Calculated properties

| crystal | symmetry | method | result | experimental value |
|---|---|---|---|---|
| LiNdP$_{4}$O$_{12}$ (lithium neodymium tetraphosphate) | C2/c, #15 | r2SCAN | mean atomic volume 12.8 Å³ per atom | volume 12.70 Å³/atom (diffraction) |
| BaCaGa | C2/m, #12 | r2SCAN | mean atomic volume 36.1 Å³ per atom | - |
| CsNa$_{2}$BiBr$_{6}$ | R3, #146 | r2SCAN+rVV10 | average Bader volume per Cs atom 40.3 Å^3; average Bader volume per Na atom 9.6 Å^3; average Bader volume per Bi atom 23.0 Å^3; average Bader volume per Br atom 42.6 Å^3 | - |
| Cs3UF6 | C2/m | r2SCAN+U | mean atomic volume 25.5 Å³ per atom | - |
| CaCu$_{3}$Rh$_{4}$O$_{12}$ | Im$\bar{3}$, #204 | r2SCAN | CIELAB lightness L* 64; CIELAB red-green coordinate a* 1; b* (CIELAB color) 4; C* (CIELAB color) 4 | - |
| Zr$_{3}$Co$_{2}$CuAl$_{3}$ | P$\bar{6}$2m, #189 | r2SCAN | reflectance (λ = 450 nm) 55 %; reflectance (λ = 550 nm) 59 %; reflectance (λ = 633 nm) 59 %; reflectance (λ = 650 nm) 58 % | - |
| LaNiAgAl$_{5}$ | Imm2, #44 | r2SCAN | bulk elastic modulus 96 GPa | - |
| C$_{16}$H$_{18}$O$_{3}$ | P2$_{1}$, #4 | r2SCAN+rVV10 | heat of formation -0.18 eV atom⁻¹ | - |
| BaZnAs$_{2}$ | Cmcm, #63 | r2SCAN+rVV10 | mean atomic volume 24.1 Å³ per atom | - |
| Y6ZnGa2 | Immm | r2SCAN | per-atom electron population of the occupied Y(4d) states 2.0; Y 4d-band center vs. E$_{F}$ (occupied states) -1.14 eV; per-atom electron population of the occupied Zn(3d) states 9.9; Zn 3d-band center vs. E$_{F}$ (occupied states) -6.77 eV; per-atom electron population of the occupied Ga(4s) states 1.1; Ga 4s-band center vs. E$_{F}$ (occupied states) -6.19 eV | - |
| PdAuAl$_{4}$ | P4/mmm, #123 | r2SCAN | reflectance (λ = 450 nm) 18 %; reflectance (λ = 550 nm) 79 %; reflectance (λ = 633 nm) 89 %; reflectance (λ = 650 nm) 90 % | - |
| KMgCl$_{3}$·6H$_{2}$O | C2/c, #15 | r2SCAN | per-atom electron population of the occupied Cl(3p) states 5.7; normalized first moment of the occupied Cl 3p projected density of states about the VBM -0.21 eV | - |
| TaVMoRu | P4mm, #99 | r2SCAN | density of states at the Fermi level with spin-orbit coupling 0.33 per eV per atom | - |
| K3NaHf2Se6 | C2/m | r2SCAN+rVV10 shifted to the HSE06 gap | refractive index extrapolated to infinite wavelength 2.42; ε$_{inf}$ 5.85; index of refraction at 589 nm 2.65; birefringence in the long-wavelength limit 0.150; refractive-index anisotropy at 589 nm 0.250; Abbe number 6.7 | - |
| Na$_{3}$CeU$_{2}$N$_{6}$ | C2/m, #12 | HSE06 | maximum absolute site-projected moment within U spheres 0.90 μB | - |
| MgRuGe | P4/nmm, #129 | HSE06 | theoretical band gap 0.00 eV | - |